DFT results

MgCdZn2S4 in I-4 / r²SCAN+D3(BJ) / average electron effective mass 0.21 m0
Bi2OS2 in P4/nmm, -3% (110) biaxial strain / rVV10 / lowest zone-centre optic mode frequency (negative when imaginary) 23.76 cm-1
copper(II) sulfide in F-43m / MACE-MPA-0 (machine-learned potential) / V/N 18.0 Å3/atom; vs experiment: CuS (P63/mmc): volume = 16.82 Å³/atom (55 K, diffraction)
Ti4CN3 in Pmmm / HSE06 / lowest zone-centre optic mode frequency (negative when imaginary) 165.3 cm-1
zinc aluminum telluride in Fd-3m / PET-MAD-S 1.6 (machine-learned potential) / V/N 27.5 Å3/atom
Ga3Al2AsSb4 in R3m, ε_[0001] = -2.4%, uniaxial / r2SCAN / strain energy 5.344 meV/atom / uniaxial tensile stress (negative in compression) -2.549 GPa
Ti4AgC2Sb in P-6m2 / r2SCAN / ρ(300 K) 32.9 μΩ·cm
ε-Ti2N in P42/mnm / HSE06 / near-Fermi-level density of states (DOS, window half-width ≈ 0.4 eV) 0.347 states/eV per atom
Zr3C2 in P-3m1 / PBEsol / bulk resistivity × MFP, basal plane 13.91 10⁻¹⁶ Ω m² / ρλ product along [001] 35.31 10⁻¹⁶ Ω m² / ν_H 0.312 / isotropic aggregate V_P 6.034 km/s / v_t (polycrystal) 3.154 km/s / elastic Debye temperature θ_D 423.3 K
Hf2SnS6 in C2/m / rVV10 / directionally averaged hole effective mass (harmonic mean) 0.641 m0 / VRH shear modulus G 21.57 GPa / VRH Young's modulus 54.17 GPa / maximum zone-centre vibrational frequency of the computational cell 319.5 cm-1 / ν_H 0.256
Pd3AgCu2 in P4/mmm / PBEsol / ρ(300 K) 4.7 μΩ·cm
YSc2Al6 in P6/mmm / LDA / calculated band gap E_g 0.00 eV
Sc6Al2CN in Fm-3m, ε_[111] = -2.4%, uniaxial / MS1 / near-Fermi-level density of states (DOS, window half-width ≈ 0.2 eV) 0.316 states/eV per atom / strain energy 7.342 meV/atom / uniaxial tensile stress (negative in compression) -5.181 GPa
HfSSe in P-3m1 / optB88-vdW / calculated band gap E_g 0.79 eV
Nb2TiSiC4 in P3m1 / HSE06 (remark: without LO-TO splitting) / highest phonon wavenumber at q = 0 (without LO–TO splitting) 751 cm-1
AlB2Sb3 in P3m1 / rMS-RPBEl / V/N 22.0 Å3/atom
Mg3Pd6Ag2Au in C2/m, -0.8% (001) biaxial strain / EAM (force field) (remark: doubtful: it relaxed to a cell whose proportions differ from the given one's by over 8%) / strain energy 1.301 meV/atom / mean in-plane normal stress in the tension-positive convention -1.595 GPa
Li2BaSiS4 in I-42m / r²SCAN+D4 / calculated direct gap E_g,dir 3.109 eV
B1 tantalum carbide / MS-PBEl / V/N 11.1 Å3/atom; vs experiment: volume = 11.04 Å³/atom (diffraction)
LiO2Cl in Cmcm, at 3 GPa / r²SCAN+D3(BJ) / lowest zone-centre optic mode frequency (negative when imaginary) 46.06 cm-1
Tl2ZnF4 in I4/mmm / HSEsol / average electron effective mass 0.43 m0
Sn2Ge2Te5Se3 in P1 / r2SCAN (remark: doubtful: it relaxed to a cell whose proportions differ from the given one's by over 8%) / calculated band gap E_g 0.36 eV
Zn2Sn2AsSb3 in C2 / HSE06 / calculated band gap E_g 0.39 eV
NbW4 in I4/mmm / r²SCAN+SOC / V/N 16.3 Å3/atom